Calculations on Pb4SiGe3 [P3m1] (-2.25% biaxial strain in the (10-10) plane, other dimensions held) with HSE yield a theoretical band gap of 0.0 eV.
With GGA-PBEsol, we obtain for LiPbF3 [R3m] a hole mass (harmonic mean over directions) of 1.362 m_e, an elastic constant C11 of 94.84 GPa, an elastic constant C12 of 29.67 GPa, an elastic constant C13 of 13.75 GPa and an elastic constant C33 of 69.27 GPa.
Calculations on Ga5AlN4P2 [P3m1] with r²SCAN (remark: without LO-TO splitting) yield a highest zone-center phonon of 662 cm-1.
With HSE, we obtain for WVO2 [R-3m] a formation energy of -1.4 eV/atom.
Measurements on SrMoO4 (I41/a) find a highest zone-centre phonon of 886 cm⁻¹ (powder, FT-Raman). Calculations on scheelite-type SrMoO4 [I41/a] with GGA-PBEsol (remark: without LO-TO splitting) yield a highest zone-center phonon of 887 cm-1.
Calculations on V3Ba2O9 [P2_1] (+1% biaxial strain in the (001) plane, other dimensions held) with r²SCAN yield a largest spin moment on one atom of 0.770 μB, an energy relative to the unstrained cell of 1.246 meV/atom and a mean in-plane stress, positive in tension of 1.300 GPa.
Calculations on Hg3La2Sr [P4/mmm] (+1.5% shear strain between [100] and [001]) with HSE (remark: without LO-TO splitting) yield a highest zone-center phonon of 104 cm-1.
With GGA-PBEsol, we obtain for AlCu [Pm-3m] (+2.4% biaxial strain in the (001) plane) (remark: doubtful) an energy relative to the unstrained cell of -6.787 meV/atom.
Calculations on PtPdH6 [R-3] (+1.6% biaxial strain in the (10-10) plane, other dimensions held) with GGA-PBEsol yield a lowest optical phonon at the zone centre (negative if imaginary) of 100.7 cm⁻¹.
With SCAN, we obtain for Sr2Au3Ge [R-3m] (+1.5% biaxial strain in the (0001) plane, other dimensions held) a density of states within about 0.2 eV of the Fermi level of 0.376 states/eV per atom.
Calculations on Al2PtNi [P4/mmm] (+1.6% uniaxial strain along [001], other dimensions held) with GGA-PBEsol (remark: without LO-TO splitting) yield a highest zone-center phonon of 334 cm-1.
With MS2, we obtain for FeNb2 [P-3m1] (on the lattice of Nb2Ru) a density of states within about 0.2 eV of the Fermi level of 0.928 states/eV per atom, a spin polarisation near the Fermi level of 16.14 % and a largest spin moment on one atom of 1.506 μB.